With r2SCAN+D3(BJ), we obtain for K2ThBr6 (P-31m) (-2% uniaxial strain along [11-20]) a mean atomic volume of 39.5 A^3/atom.
Calculations on orthorhombic YTiB4 (Pmmm) (superlattice period 1 + 1) with PET-OMat-S (machine-learned potential) yield a mean atomic volume of 10.3 A^3/atom.
With DFT-PBEsol, we obtain for trigonal NbWMo (P3m1) a mean atomic volume of 16.1 A^3/atom.
With DFT (r2SCAN), we obtain for Mg2CdZnO4 (P-4m2) (at 6 GPa) a mean atomic volume of 12.3 A^3/atom.
Calculations on orthorhombic Pb2MgSSe2 (Imm2) (+0.75% [100] uniaxial strain) with DFT-PBEsol yield a mean atomic volume of 24.9 A^3/atom.
Calculations on tetragonal Zr3TiV4Ge4 (I4mm) with DFT (r2SCAN) yield a mean atomic volume of 16.4 A^3/atom.
Calculations on orthorhombic ordered Mg0.5Cd0.5Te (Pmc21) with DFT (LDA) yield a mean atomic volume of 33.4 A^3/atom.
Calculations on InGaY4Sb6 (Cm) with DFT-PBEsol yield a mean atomic volume of 33.6 A^3/atom.
With MACE-MPA-0 (machine-learned potential), we obtain for orthorhombic Li2CdI4 (Cmmm) a mean atomic volume of 32.8 A^3/atom.
With DFT (LDA), we obtain for cubic Cu3AsSe4 (P-43m) a mean atomic volume of 20.3 A^3/atom.
Calculations on tetragonal Ca8AgPd3 (P422) with DFT-PBEsol yield a mean atomic volume of 27.2 A^3/atom.
With DFT (r2SCAN), we obtain for orthorhombic Cs4Mg2Cd2AsP3 (Fmm2) a mean atomic volume of 30.1 A^3/atom.
Calculations on WMoRh2 (I4/mmm) with PET-OMAD-S (machine-learned potential) yield a mean atomic volume of 14.3 A^3/atom.
Calculations on tetragonal Pt4Pd3Al (I4/mmm) with DFT (r2SCAN) yield a mean atomic volume of 14.8 A^3/atom.
With r2SCAN+rVV10+SOC, we obtain for orthorhombic Ag3Au5 (Amm2) a mean atomic volume of 17.0 A^3/atom.
With rVV10, we obtain for rhombohedral Se4O9 (R-3) a mean atomic volume of 13.0 A^3/atom.
Calculations on cubic La7In (Fm-3m) (+1.5% [110] uniaxial strain) with AM05 yield a mean atomic volume of 33.0 A^3/atom.
Calculations on cubic RuPdGaAl (F-43m) with DFT (LDA) yield a mean atomic volume of 13.3 A^3/atom.
Calculations on ScBiO3 (Cc) (-3% biaxial strain in the (001) plane) with PET-OMAD-S (machine-learned potential) yield a mean atomic volume of 12.9 A^3/atom. As measured, unstrained ScBiO3 (C2) has a volume of 13.73 Å³/atom (diffraction).
With vdW-DF-cx, we obtain for TiHfS3Se (P3m1) a mean atomic volume of 20.8 A^3/atom.
Calculations on tetragonal La2ZnO2 (I4/mmm) with hybrid DFT (HSE06) yield a mean atomic volume of 22.1 A^3/atom.
With GFN1-xTB (tight binding), we obtain for orthorhombic B2AsP (Pmc21) a mean atomic volume of 12.5 A^3/atom.
With DFT-PBEsol, we obtain for SrSc2HfO6 (P-3m1) a mean atomic volume of 13.4 A^3/atom.
Calculations on trigonal MgZn2S3 (P3m1) with optPBE-vdW yield a mean atomic volume of 21.3 A^3/atom.